Simulation summary

[DFT (r2SCAN)] Sm3ZnO (space group Cmcm): formation energy = -1.4 eV per atom
[r²SCAN+rVV10] NaSr2AlP3 (space group C2/m): formation energy = -1.1 eV per atom
[DFT (r2SCAN)] half-Heusler TiPtSn: formation energy = -0.9 eV per atom
[r²SCAN+rVV10] B1 BaS: formation energy = -2.4 eV per atom [measured: formation enthalpy -2.298 eV/atom (NaCl type, 298 K)]
[hybrid DFT (HSE06)] LaSnO (space group R-3m): formation energy = -2.2 eV per atom
[DFT (r2SCAN)] RaAs₈ (space group P-1): formation energy = -0.3 eV per atom
[DFT (r2SCAN)] AlB2-type MgB2 (space group P6/mmm): formation energy = -0.2 eV per atom [measured: formation enthalpy -51.5 kJ/mol, or -0.178 eV/atom (calorimetry)]
[DFT (r2SCAN)] Y₂ReO₅ (space group P4/n): formation energy = -3.1 eV per atom